Calculations on HfTaNb4 (P2/m) with DFT (r2SCAN) yield a theoretical density of 10.84 g/cm3, an E_compound − E_competing phases of 31 meV/atom and a density of states at the Fermi level of 1.26 per eV per atom.
Calculations on orthorhombic Ti3Sn with DFT (r2SCAN) yield a volume per atom of 18.1 Å³/atom.
With DFT (r2SCAN), we obtain for KLaBi2O6 (R3) a maximum piezoelectric coupling k² of a plate's thickness-extension mode of 14.9 %, a largest longitudinal piezoelectric strain constant d33* of 28.8 pC/N, a maximum longitudinal piezoelectric constant e33 of 2.26 C/m2, a largest longitudinal piezoelectric voltage constant (g33,max) of 81.8 mV m/N, a hydrostatic piezoelectric strain constant of 19.7 pC/N and a maximum shear piezoelectric coefficient over all crystal orientations of 26.1 pC/N.
With r2SCAN+U, averaged at 300 K, we obtain for cuprous chromite (CuCrO2) (I41/amd) an average hole effective mass of 5.23 mₑ.
Calculations on MgCdGeSe4 (Pnma) (gap: G0W0, wavelength: 589, thickness: 500) with r2SCAN with independent particles and G0W0's gap, where absorption reaches 1 per μm (remark: 0.45 eV above the gap) yield an E(α = 1 μm⁻¹) of 2.83 eV.
With DFT (r2SCAN), we obtain for SrBiAlO4 (Cm) a volume per atom of 12.7 Å³/atom.
Calculations on K2PdAs (Cmcm) with r2SCAN+rVV10 yield a net spin moment of 0.13 μB per atom.
With r2SCAN+rVV10, we obtain for nitryl chloride (NO2Cl) (P21) a theoretical density of 1.97 g/cm3, an E_compound − E_competing phases of 31 meV/atom and a cohesive energy of 3.12 eV/atom.
With r2SCAN+rVV10, we obtain for Ra2P2Se6 (R-3m) a theoretical density of 5.64 g/cm3, an E_compound − E_competing phases of 23 meV/atom and a cohesive energy of 3.83 eV/atom.
Calculations on LuThSb2Te2 (P4mm) with r2SCAN+rVV10 yield a theoretical density of 8.82 g/cm3, an E_compound − E_competing phases of -14 meV/atom, a cohesive energy of 4.79 eV/atom and a density of states at the Fermi level of 0.22 per eV per atom.
With Boltzmann equation in r2SCAN+rVV10, we obtain for cadmium tetraphosphide (CdP4) (P21/c) (temperature: 300) an isotropically averaged lattice contribution to the thermal conductivity at 300 K (vdW-corrected r2SCAN) of 1.23 W m⁻¹ K⁻¹, a κ_lat along the lowest-conductivity axis (T = 300 K, BTE, r²SCAN) of 0.82 W m⁻¹ K⁻¹, an anisotropy factor κ_lat(max)/κ_lat(min) at T = 300 K from the BTE with the r2SCAN meta-GGA of 1.86, an average relative linewidth ⟨Γ/ω⟩ at 300 K from the r2SCAN phonon Boltzmann equation of 5.2 % and a coherence fraction κC/(κP + κC) at 300 K from r2SCAN BTE calculations of 11 %.
With DFT (r2SCAN), we obtain for filled skutterudite EuOs4Sb12 a formation enthalpy of -0.21 eV/atom.
Calculations on Cs2Pd3S4 (Fmmm) with r2SCAN+rVV10 yield a theoretical density of 5.08 g/cm3, an E_compound − E_competing phases of -81 meV/atom and a cohesive energy of 3.92 eV/atom. Experimentally, Cs2Pd3S4 (C2/m) has a density of 4.93 g/cm³ (pycnometry).
With r2SCAN+rVV10, we obtain for SrCaSn (P4/nmm) a volume per atom of 35.6 Å³/atom. As measured, SrCaSn (Pnma) has a volume of 35.12 Å³/atom (diffraction).
Calculations on PbSn2Br6 (C2/m) with hybrid DFT (HSE06) yield a calculated band gap of 2.94 eV.
Calculations on CaMoAs2 (P63/mmc) with DFT (r2SCAN) yield a net spin moment of 0.00 μB per atom.
Calculations on In2AsP (P3m1) with DFT (r2SCAN) yield an average electron effective mass of 0.07 mₑ.
With DFT (r2SCAN), we obtain for BaAlBS4 (I222) a volume per atom of 23.6 Å³/atom.
Calculations on Li12Zn3Al3Sn2 (R3m) with DFT (r2SCAN) yield a formation enthalpy of -0.29 eV/atom.
With r2SCAN+rVV10, we obtain for Ag2ZnTiS4 (I-4) a net spin moment of 0.00 μB per atom.
Calculations on ordered MnSe0.75S0.25 (P-43m) with hybrid DFT (HSE06) yield a calculated band gap of 3.17 eV.
Calculations on Mg6Ir7Al16 (Fm-3m) with r2SCAN, for the best-conducting or the mean polarisation (remark: above a zero of ε1 at 2.72 eV that is too damped to count) yield a lowest plasmon resonance energy (max-conductivity or avg. polarization) of 18.83 eV.
Calculations on Y2O2(CO3) (Cmcm) with r2SCAN+D4 yield a net spin moment of 0.00 μB per atom.
With DFT (r2SCAN), we obtain for HfCu2P2 (P-3m1) a planar-surface αs of 53 %, a −Re(ε)/Im(ε) at a wavelength of 633 nm of 0.00, a reflectivity R(λ = 633 nm) of 42 % and a luminous transmittance T_lum at a film thickness of 10 nm of 29 %.
With DFT (r2SCAN), we obtain for Sr3In2 (I4/mmm) a volume per atom of 37.9 Å³/atom.
With r2SCAN+rVV10, we obtain for Tl2Ba3I8 (C2) an E_compound − E_competing phases of 34 meV/atom.
Calculations on Ti2Ag (I4/mmm) with linear response in PBEsol yield a λ of 0.35.
Calculations on CsRbAsP2 (Fmmm) with DFT (r2SCAN) yield an effective hole mass mh* along the direction of largest mass of 1.253 mₑ, an energy separation to the next band at the valence band maximum of 1.01 eV and a Nv*K* (electrons) of 2.7.
With DFT (r2SCAN), we obtain for Li3P2 (I4/mmm) a volume per atom of 15.7 Å³/atom.
With DFT (r2SCAN), we obtain for YBi3O4S2 (Pm) a calculated band gap of 1.75 eV.
Calculations on zinc silicon nitride (ZnSiN2) (I-42d) with r2SCAN+rVV10 yield a formation enthalpy of -1.02 eV/atom.
With DFT (r2SCAN), we obtain for LuAlCO (R-3m) a theoretical density of 7.52 g/cm3 and a cohesive energy of 6.48 eV/atom.